How well do first-principles methods describe NaSO2 (P2/c)?

Density: calculated: DFT-PBEsol 2.396 g/cm³; r²SCAN+rVV10 2.53 g/cm³; DFT (r2SCAN) 2.44 g/cm³ | measured: 2.37 g/cm³
Formation energy: calculated: DFT-PBEsol -1.505 eV/atom; DFT (r2SCAN) -1.538 eV/atom; r²SCAN+rVV10 -1.572 eV/atom; MACE-MPA-0 (machine-learned potential) -1.592 eV/atom | measured: -294.5 kcal/mol for Na2S2O4, or -1.596 eV/atom (formation enthalpy, 298 K)
Volume: calculated: r²SCAN+rVV10 14.26 Å³/atom; DFT (r2SCAN) 14.79 Å³/atom; MACE-MPA-0 (machine-learned potential) 16.21 Å³/atom; DFT-PBEsol 15.08 Å³/atom | measured: 15.05 Å³/atom (diffraction)